At the DFT-HSE06 level, Cd₄Te₂SeS [I-4] shows a computed smallest direct band-gap energy E_g,dir of 1.50 eV. According to PBEsol+DMFT at 600 K with a fixed double counting, V₂TiO₄ [Fd-3m] (double counting: fixed, bands: pbesol, kelvin: 600) has a magnetic-ion contribution to the states at the poorer edge of the DMFT gap (0 if there is no gap or a wide band sets it) of 7 %. According to DFT-r2SCAN, Al₂Zn₂Ti₃ [Cmmm] has a ΔE_f of -0.4 eV/atom. According to AFQMC on the volume (with the RPA's size correction), Ba₃SiO₅ [I4/mcm] has a B_AFQMC of 83.5 GPa, an AFQMC equilibrium volume of 16.52 Å³ per atom and a volume correction ΔV/V from AFQMC of -1.0 %. In experiments on it, the volume is 16.62 Å³/atom (diffraction). According to DFT-r2SCAN, β-AgK₂F₄ has a theoretical density of 3.60 g/cc, an energy above the convex hull of competing phases of -10 meV atom⁻¹ and a cohesive energy of 3.45 eV/atom. According to r2SCAN+rVV10, AuGaSe2 [I-42d] has a net spin moment of 0.0 Bohr magnetons per atom. According to DFT-r2SCAN, WC-type ZrTe has a volume per atom of 24 Å³ per atom. In experiments on it, the volume is 23.68 Å³/atom (diffraction). According to DFT-PBEsol, A15 Cr₃Ge (1 1 0) (NM calculation) has a γ_surf of 3.1 J/m^2. At the DFT-r2SCAN level, Ni₂La₂Ge (0 1 1) [Immm] (NM calculation) shows a work function Φ of 2.3 eV. According to r2SCAN+rVV10, Tl2MnGeTe4 [I-42m] has a ΔE_f of -0.3 eV/atom. According to DFT-r2SCAN, GaV₂C [P6₃/mmc] has a theoretical density of 6.48 g/cc, an energy above the convex hull of competing phases of -58 meV atom⁻¹, a cohesive energy of 5.54 eV/atom and a N(E_F) of 0.58 per eV per atom. Measurements on GaV2C (P63/mmc) find a density of 6.39 g/cm³ (theoretical density from lattice parameters). According to r2SCAN+rVV10, MgHgTe2 [P-4m2] has a ΔE_f of -0.6 eV/atom.